DFT results

PBEsol gives MgCdZn2Te4 (R3m) a hole effective mass (harmonic mean over directions) of 0.232 m0, a GH of 16.96 GPa, a polycrystalline Young's modulus (Hill) of 45.00 GPa, an elastic stiffness c11 of 68.92 GPa and an elastic stiffness c12 of 30.70 GPa. PBEsol predicts that HfZrZn2 (Fm-3m) has a DOS within ~0.2 eV of EF of 0.254 states/eV per atom, a ⟨vF⟩ of 3.989 10⁵ m/s, an orientationally averaged unscreened plasma frequency of 2.046 eV and a (ρλ)_avg over directions of 50.94 10⁻¹⁶ Ω m². PET-OMat-S+D3(BJ) (machine-learned potential) predicts that wurtzite MgSe (under uniaxial strain of +2.25% in the [1-100] direction) (remark: without LO-TO splitting) has a highest optical phonon frequency at Γ of 292 cm-1. PET-MAD-S 1.6 (machine-learned potential) gives perovskite KZnF3 (Pm-3m) an atomic volume of 13 A^3/atom. Experiment gives it a volume of 13.29 Å³/atom (diffraction). SG4 gives Sr2ThLi2S5 (C2/m) (remark: doubtful) a hole effective mass (harmonic mean over directions) of 0.665 m0. HSE06 predicts that MgTlInSnS4 (I222) has a computed Eg of 1.0 eV. LDA predicts that Na2TlPSe4 (I-42m) (remark: doubtful: the cell is unstable against strain in DFT) has an elastic stiffness c11 of 50.50 GPa, an elastic stiffness c12 of 22.06 GPa, an elastic stiffness c13 of 16.48 GPa, an elastic stiffness c33 of 32.47 GPa and an elastic stiffness c44 of -3.40 GPa. HSE06 predicts that Pt2PdCu3 (P4/mmm) has a computed Eg of 0.0 eV.